First-principles data

rhombohedral BiI3 | r²SCAN | formation energy per atom -0.54 eV per atom; vs experiment: formation enthalpy = -150.6 kJ/mol (298 K)
Cs1 La1 O12 P4 (space group P2_1) | GGA-PBE | lattice parameter a 7.322 Å | b lattice parameter 9.428 Å | c lattice constant 8.976 Å | angle β between lattice vectors a and c 99.44 deg
YbAgGe (space group P-62m) | HSE | formation energy per atom -0.41 eV per atom
α-MoSi2 | HSE | atomic volume 13.2 Å^3/atom; vs experiment: volume = 13.42 Å³/atom (diffraction)
B11 Ba4 F1 O20 (space group Cmc2_1) | GGA-PBE | formation energy per atom -2.70 eV per atom
orthorhombic CaZrO3 | r²SCANh | elastic tensor component C33 276 GPa | elastic tensor component C44 86.9 GPa | elastic tensor component C66 98.9 GPa
beta-Ag2Te | PBE+D3 | formation energy per atom -0.03 eV per atom; vs experiment: formation enthalpy = -37.3 kJ/mol
Fe2 Mo3 O8 (space group P6_3mc) | B3LYP | computed min. direct gap 2.33 eV; vs experiment: band gap = 1.08 eV (300 K, ellipsometry)
Ce1 Pt2 (space group Fd-3m) | B3LYP | lattice parameter a 7.905 Å; vs experiment: a = 7.71 Å (Cu2Mg type (C15))
Ag2 Nb1 P2 S8 (space group Pnma) | HSE | formation energy per atom -0.48 eV per atom
I4 Te1 (space group I4_1/amd) | rVV10 | formation energy per atom -0.09 eV per atom; vs experiment: I4 Te1 (phase not stated): formation enthalpy = -42 kJ/mol (298 K, e.m.f. of galvanic cells)
cubic SiP2O7 (space group Pa-3) | LAK | formation energy per atom -2.44 eV per atom
As1 Se3 Tl3 (space group R3m) | r²SCAN0 | lattice parameter a 10.046 Å | c lattice constant 7.248 Å; vs experiment: a = 9.8, c = 7.08 Å
CuHg(SeO3)2 (space group P21/c) | MS2 | computed min. direct gap 2.04 eV
K1 Sb1 Se2 (space group P-1) | r²SCANh | lattice parameter a 6.513 Å | b lattice parameter 6.529 Å | c lattice constant 12.489 Å | angle between the b and c axes 98.50 deg | angle β between lattice vectors a and c 99.00 deg | lattice angle γ 102.82 deg
Cu2 S4 Sn1 Zn1 (space group I-4) | revPBE | lattice parameter a 5.520 Å | c lattice constant 11.026 Å; vs experiment: a = 5.424, c = 10.861 Å (kesterite)
transjordanite (Ni2P) | optB88-vdW | atomic volume 11.3 Å^3/atom; vs experiment: volume = 11.17 Å³/atom (diffraction)
Tl (space group P63/mmc) | GGA-PBEsol | isotropic shear modulus 6.96 GPa | E_iso 19.7 GPa | isotropic Poisson's ratio 0.411 | elastic tensor component C11 42.8 GPa | elastic tensor component C12 34.9 GPa | elastic tensor component C13 30.0 GPa; vs experiment: shear modulus = 2.8 GPa (hexagonal), Young's modulus = 7.89 GPa, Poisson's ratio = 0.46 (hcp), C11 = 40.8 GPa (hexagonal, single crystal, 298 K, adiabatic), C12 = 35.4 GPa (alpha, hcp, single crystal, 295 K, adiabatic), C13 = 29 GPa (hexagonal, single crystal, 298 K, adiabatic)
As2 Ba1 Mn2 (space group I4/mmm) | r²SCAN | atomic volume 23.4 Å^3/atom
stannite Cu2CoSnS4 | RPBE | atomic volume 20.5 Å^3/atom; vs experiment: volume = 19.63 Å³/atom (diffraction)
Be2 C1 (space group Fm-3m) | HSEsol | lattice parameter a 4.293 Å; vs experiment: a = 4.342 Å (fluorite type)
O18 Pb2 Se5 V3 (space group Pnma) | GGA-PBEsol | formation energy per atom -1.40 eV per atom
olivine Cd2GeO4 | revTPSS | atomic volume 14.0 Å^3/atom; vs experiment: volume = 13.54 Å³/atom (diffraction)
Yb2Ti2O7 (space group Fd-3m) | B3LYP | computed min. direct gap 3.62 eV